Within r²SCAN with independent particles and HSE06's gap, at long wavelengths, Sr2ZnO2Cl2 (I4/mmm) (gap: HSE06, wavelength: 589, thickness: 500) is found to have a long-wave refractive index by independent particles of 1.85 and a long-wave birefringence by independent particles of 0.015. Ba3PtN (P21/c) was studied in r²SCAN+rVV10, where its net magnetic moment equals 0.00 μB per atom. Within r²SCAN+rVV10, Rb2CsBN2(11-20) surface (P6_3/mmc, no. 194) is found to have a surface energy of 0.40 J/m². FeCsO2 (Fd-3m, no. 227) was studied in r²SCAN+U, where its net magnetic moment equals 0.00 μB per atom. Within HSE06 hybrid DFT, CuAcTe2 (P2_1/c, no. 14) is found to have a computed band gap of 1.46 eV. Within HSE06 hybrid DFT, Pb3Tl2Cl12 (P-3, no. 147) is found to have a computed least direct gap of 2.89 eV. OsLi2O5 (Cm, no. 8) was studied in r²SCAN+rVV10, where its volume equals 13.1 Å³ per atom. Nb8Ba3O13 (I4/mmm, no. 139) was studied in r²SCAN+rVV10, where its volume equals 13.8 Å³ per atom. the InSb system at a strain level of −2 percent was studied in GGA-PBEsol, where its energy above the binaries equals 0.0 meV per atom. Rb26Si6O25 (P-3, no. 147) was studied in r2SCAN meta-GGA, where its volume equals 21.5 Å³ per atom. InNiY2 (Cmcm, no. 63) was studied in r2SCAN meta-GGA, where its density equals 6.17 g/cm³, its energy above competing phases equals 37 meV/atom, its cohesive energy equals 4.32 eV/atom and its states at Fermi level equals 0.52 per eV per atom. Within GGA-PBEsol, Co3Sc2Si5 (P4/mnc, no. 128) is found to have a volume of 13.1 Å³ per atom. Within GGA-PBEsol, 1:1:1 CN/H/SiH3-terminated 3C-SiC(111) (C face, ε = +0.8%) (remark: counted from the hydrogen-terminated face) is found to have an added surface stress of -0.845 N/m. silver in aluminum at 265°C was studied in GGA-PBEsol, where its solute-vacancy binding energy equals 0.0801 eV and its attempt frequency equals 1.46 THz. Within r2SCAN meta-GGA, Rh5ScBa4 (Cmmm, no. 65) is found to have a formation energy of -0.26 eV per atom. The (001) surface of CaNi2As2 (I4/mmm) (no spin) was studied in r²SCAN+rVV10, where its surface energy equals 1.08 J/m². Within r²SCAN+rVV10, grossular garnet Al2Ca3Si3O12 is found to have a volume of 10.3 Å³ per atom. In experiments on it, the volume is 10.37 Å³/atom (100 K, diffraction). GeSi10N12 (I-43m, no. 217) was studied in r2SCAN meta-GGA, where its shear modulus equals 120 GPa and its Young's modulus equals 299 GPa. Within r2SCAN meta-GGA, chalcopyrite-type CuPN2 is found to have a density of 5.32 g/cm³, an energy above competing phases of 16 meV/atom and a cohesive energy of 4.48 eV/atom. iodine pentafluoride (I4, no. 79) was studied in vdW-DF-cx, where its formation energy equals -1.65 eV per atom. Within r²SCAN+rVV10, ZnBeO2 (Pna21) is found to have a mean electron effective mass of 0.40 electron masses. Within VASP (RPBE), the Rh3Au/Ir/Pd(111) surface is found to have a d-band centre of -1.65 eV, a lowest exchange energy with the second layer of 0.20 eV, a height of OH above the scaling line of -0.05 eV and an overpotential of oxygen reduction of 1.25 V. HfLi2N2 (P-3m1, no. 164) was studied in r2SCAN meta-GGA, where its mean surface energy of the equilibrium shape equals 0.84 J/m², its share of the equilibrium shape on its main form of face equals 51 %, its flatness of the equilibrium shape equals 2.27, its elongation of the equilibrium shape equals 1, its sphericity of the equilibrium shape equals 0.76 and its formation energy of a 5 nm particle equals -1.275 eV per atom. Ca2BF7 (C2/m, no. 12) was studied in PBEsol ΔSCF, scaled to measurement, where its energy of Ce³⁺'s lowest 4f-5d absorption equals 4.15 eV and its energy of Ce³⁺'s 5d-4f emission equals 3.93 eV.